crystal & symmetry & case & theory & remark & result & observed \\
\hline
rhombohedral SbAsN$_6$ & R3 & +1% strain applied along the [11$\bar{2}$0] axis & HSE06 hybrid DFT & - & computed band gap 1.64 eV & - \\
tetragonal TiZn$_2$Sn & P4/mmm & - & PET-OMAD-S (machine-learned potential) & - & volume 16.2 Å³ per atom & - \\
Cu3Au-type TiIr$_3$ & - & at 5 GPa & vdW-DF2 & - & density of states within about 0.2 eV of the Fermi level 0.803 states/eV per atom; mean Fermi velocity 4.393 10⁵ m/s & - \\
rhombohedral ordered Mg$_{0.5}$Cd$_{0.5}$O & R$\bar{3}$m & (0001) plane strained biaxially by +2%, remaining dimensions unchanged & PET-OMat-S (machine-learned potential) & - & energy relative to the unstrained cell 8.619 meV/atom; mean in-plane stress, positive in tension 5.678 GPa & - \\
tetragonal CoNiCu$_4$ & P4/mmm & - & r²SCAN+rVV10 & - & net moment 0.29 μB per atom & - \\
alpha-vanadium pentoxide & - & +4.5% strain applied along the [010] axis & GW (G0W0 from r²SCAN) & - & computed band gap 3.44 eV & unstrained V2O5 (Pmmn): band gap = 2.06 eV (powder, diffuse reflectance) \\
trigonal AgLi$_2$LaP$_2$ & P$\bar{3}$m1 & - & DFT-LDA & without LO-TO splitting & top optical phonon 441 cm⁻¹ & - \\
trigonal Sc$_2$BAlN$_4$ & P3m1 & - & LDA+SOC & - & volume 10.9 Å³ per atom & - \\
triclinic RbGaBr$_2$Cl & P$\bar{1}$ & - & r2SCAN meta-GGA & - & density 3.287 g/cm³; mean distance to the nearest neighbour 2.538 Å; lattice constant a 7.304 Å; lattice constant b 7.327 Å; lattice constant c 8.346 Å; mean distance from Cl to its nearest neighbour 2.247 Å & - \\
tetragonal CsMg$_4$PAs$_2$ & P4/mmm & under biaxial strain of +2% in the (100) plane & vdW-DF3-opt1 & - & lowest optical phonon at the zone centre (negative if imaginary) 39.52 cm⁻¹ & - \\
1T-TiS2 & P-3m1 & +3.38% shear strain between [11-20] and [1-100] & SCAN+rVV10 & - & computed band gap 0.00 eV & unstrained TiS2 (CdI2 type, P-3m1): band gap = 0.3 eV (single crystal) \\
Mg2Pb2SnS5 & R3m & +1.2% uniaxial strain along [0001] & r2SCAN meta-GGA & - & volume 22.7 Å³ per atom & - \\
tetragonal Ag$_2$HgSiSe$_4$ & I$\bar{4}$2m & - & DFT (PBEsol) & - & energy of formation -0.23 eV per atom & - \\
Pd3TeSe & R3 & - & TM & - & density of states within about 0.4 eV of the Fermi level 0.370 states/eV per atom; energy of mixing from Pd3Te2 and Pd3Se2 in the R32 structure -4.674 meV/atom & - \\
monoclinic AsSeCl & C2/m & - & rVV10 & - & mean electron mass 0.30 electron masses & - \\
triclinic WNbZrSnS$_8$ & P$\bar{1}$ & - & DFT (PBEsol) & - & volume 21.5 Å³ per atom & - \\
monoclinic Ba$_2$Ca$_2$Zn$_2$BiAs$_3$ & Cm & - & r2SCAN meta-GGA & - & hole mass (harmonic mean over directions) 0.260 m_e; highest zone-centre vibration of the computed cell 228.5 cm⁻¹; energy of mixing from BaCaZnBi2 and BaCaZnAs2 in the Cmc21 structure 27.67 meV/atom & - \\
monoclinic ordered PbSi$_{0.5}$Ge$_{2.5}$ & Cm & - & DFT (PBEsol) & - & energy of formation 0.22 eV per atom & - \\
tetragonal Ti$_2$MoSn & P4/mmm & - & r2SCAN meta-GGA & - & energy of formation -0.35 eV per atom & - \\
Zn2SbTe & Amm2 & - & MACE-MPA-0 (machine-learned potential) & - & volume 23.9 Å³ per atom & - \\
trigonal TaTiN & P31m & - & PBEsol+SOC & - & density of states within about 0.2 eV of the Fermi level 0.427 states/eV per atom & - \\
tetragonal Au$_5$Ag & P4/mmm & - & DFT (PBEsol) & - & energy of formation -0.03 eV per atom & - \\
orthorhombic lanthanum gallate & Pnma & shear strain of +4.5% between the [001] and [010] directions & HSE06+BSE & - & refractive index at 589 nm with excitons 2.171 & - \\
orthorhombic InHfF$_5$ & Imm2 & - & r²SCAN+SOC & - & energy of formation -3.35 eV per atom & - \\
orthorhombic MoNi$_3$ & Pmmm & using the MoPt$_3$ cell parameters & DFT (PBEsol) & without LO-TO splitting & top optical phonon 151 cm⁻¹ & - \\
chalcopyrite silver aluminum sulfide & - & - & HSE06 hybrid DFT & - & highest zone-centre vibration of the computed cell 439.6 cm⁻¹ & - \\
tetragonal ScTiRh & P4/nmm & - & DFT (PBEsol) & - & resistivity times mean free path, ρλ (in the basal plane) 13.77 10⁻¹⁶ Ω m²; resistivity times mean free path, ρλ (along c) 20.24 10⁻¹⁶ Ω m²; Poisson's ratio (Hill average) 0.297; longitudinal speed of sound in a polycrystal 5.310 km/s; transverse speed of sound in a polycrystal 2.855 km/s; elastic Debye temperature 367.4 K & - \\
half-Heusler LuNiBi & - & - & DFT (PBEsol) & - & bulk modulus 95 GPa & - \\
tetragonal Nb$_5$Cu & P4/mmm & - & PET-OMat-S (machine-learned potential) & - & volume 17.3 Å³ per atom & - \\
tetragonal Ti$_2$Cd & I4/mmm & using the Ti$_2$Zn cell parameters & DFT (PBEsol) & - & density of states within about 0.2 eV of the Fermi level 0.974 states/eV per atom; mean Fermi velocity 2.667 10⁵ m/s & - \\
monoclinic Cu$_2$ZnGeSeS$_3$ & Cm & - & r2SCAN meta-GGA & - & hole mass (harmonic mean over directions) 0.342 m_e; highest zone-centre vibration of the computed cell 361.0 cm⁻¹; energy of mixing from Cu2ZnGeSe4 and Cu2ZnGeS4 in the I-42m structure 4.537 meV/atom & - \\
orthorhombic NiPd$_5$ & Cmmm & - & DFT (PBEsol) & - & net moment 0.37 μB per atom & - \\